Calculated properties

- Cu3TaSeS2Te (space group Cm): PBEsol incompressibility 43 GPa
- TiSnS3Se (space group Pm): SCAN (remark: doubtful: it includes the strain energy of another functional's geometry) ΔE_f -0.88 eV per atom
- TiSeTe (space group P63mc): BEEF-vdW density of states within about 0.2 eV of the Fermi energy 0.464 states/eV per atom
- Ga3As2Sb (space group Pmn21): PBEsol ΔE_f -0.23 eV per atom
- Tl3VO4 (space group Imm2): GW (G₀W₀@HSE06) (remark: doubtful: the step to a band edge, which was taken from another method's bands, may not hold here) calculated bandgap 3.76 eV
- Au2SnS3 (space group Cc): PBEsol softest optical mode frequency at q = 0 (negative if unstable) 26.05 cm⁻¹
- Ba2ZrTiS6 (space group Fm-3m): PBE0 calculated E_g (direct) 1.399 eV
- Ba4SrTe5 (space group R-3m), +3.6% uniaxial strain along [0001], other dimensions held: HSE06 calculated E_g (direct) 2.804 eV, energy difference ΔE with respect to the unstrained lattice 8.094 meV atom⁻¹, uniaxial normal stress (compression negative) 1.682 GPa
- BaSrBi2S5 (space group Cm), +1.2% shear strain between [100] and [010]: DD-r2SCANH calculated bandgap 2.20 eV
- Ag3Zn (space group P63/mmc): HSE06 cell volume per atom 16.9 Å3/atom
- Sc2AgIn (space group Fm-3m): BEEF-vdW softest optical mode frequency at q = 0 (negative if unstable) 76.94 cm⁻¹
- SrCO3 (space group R3m), +2% axial strain in the [1-100] direction: MACE-MPA-0 (machine-learned potential) (remark: without LO-TO splitting) highest optical phonon frequency at Γ 1391 cm⁻¹ [observed: unstrained SrCO3 (Pnma): highest zone-centre phonon = 1546 cm⁻¹ (298 K, Raman spectroscopy)]